DFT results

SrCaIr2Fe2Si4 (C222); HSE06; average volume per atom 16.6 Å3/atom
Cu6SnWSeS7 (R3m); r²SCAN; average volume per atom 20.2 Å3/atom
Nb5MoC3N3 (P3m1); PBEsol; average volume per atom 10.5 Å3/atom
Te5Se3O16 (Pm); r2SCAN+D4; average volume per atom 15.3 Å3/atom
TaVPt6 (Cmmm); PET-OMat-S (machine-learned potential); average volume per atom 15.4 Å3/atom
GaAlAs2 (P2/m); PET-OMAD-S (machine-learned potential); average volume per atom 23.4 Å3/atom
B2BrI5 (Pm); PBEsol+D3(BJ); average volume per atom 32.8 Å3/atom
BaSrB2Se5 (P1); PBEsol; average volume per atom 29.3 Å3/atom
Li2GeS3 (Imm2); BLYP; average volume per atom 21.6 Å3/atom
BaAl2Te4 (P4/nbm); r²SCAN; average volume per atom 36.0 Å3/atom; vs experiment: volume 34.77 Å³/atom (diffraction)
1T-SnS2, +1.6% biaxial strain in the (10-10) plane; r2SCAN+rVV10; average volume per atom 23.7 Å3/atom
Nb2CoIr3 (C2/m); PBEsol; average volume per atom 14.8 Å3/atom
KNaTl2I4 (P2/m), -1.5% uniaxial strain along [100]; r²SCAN; average volume per atom 41.5 Å3/atom
CaBiO3 (R3), at 5 GPa; SevenNet-0 (machine-learned potential); average volume per atom 14.6 Å3/atom
LaNi2In (R-3m); r2SCAN+SOC; average volume per atom 20.1 Å3/atom
α-Ti (P63/mmc); HSE06; average volume per atom 17.2 Å3/atom; vs experiment: volume 17.66 Å³/atom (diffraction)
ZnSiPSb (Cc); CHGNet 0.3.0 (machine-learned potential); average volume per atom 23.6 Å3/atom
CsHg2GaSe4 (I222); PET-OMAD-S (machine-learned potential); average volume per atom 31.3 Å3/atom
Ga3AlSb4 (Amm2), -1.2% uniaxial strain along [001]; r²SCAN; average volume per atom 28.9 Å3/atom
RbKCaPbO4 (P2/m); r2SCAN+rVV10; average volume per atom 16.2 Å3/atom
NiGe (P63/mmc); LDA; average volume per atom 13.4 Å3/atom; vs experiment: NiGe (Pnma): volume 13.40 Å³/atom (diffraction)
Ga2AlPAs2 (P3m1), +1.5% biaxial strain in the (0001) plane; GFN1-xTB (tight binding); average volume per atom 23.3 Å3/atom
TlGa3O4Cl4 (Fmm2); HSE06+D3(BJ); average volume per atom 16.8 Å3/atom
PbHfO3 (R3m); rMS-RPBEl; average volume per atom 14.5 Å3/atom; vs experiment: PbHfO3 (Pbam): volume 14.12 Å³/atom (diffraction)
InGaAs2 (Pmn21); r²SCAN; average volume per atom 25.5 Å3/atom
Fe3In (Pm-3m); rSCAN; average volume per atom 13.8 Å3/atom
CaLu3 (P-6m2); r2SCAN-L; average volume per atom 31.3 Å3/atom
β-Al2TiO5, +2.4% uniaxial strain along [010]; MACE-MPA-0 (machine-learned potential); average volume per atom 10.6 Å3/atom
Cu4SnGeS6 (Cm), +3% biaxial strain in the (100) plane; N12; average volume per atom 19.6 Å3/atom
Cs2Li2Cd2Te3Se (C2); PET-OMAD-S (machine-learned potential); average volume per atom 31.3 Å3/atom
Nb2MoAl9 (Fmmm); PET-OMat-S (machine-learned potential); average volume per atom 15.7 Å3/atom
Al4SiGe3O14 (R-3m); MACE-MPA-0 (machine-learned potential); average volume per atom 9.2 Å3/atom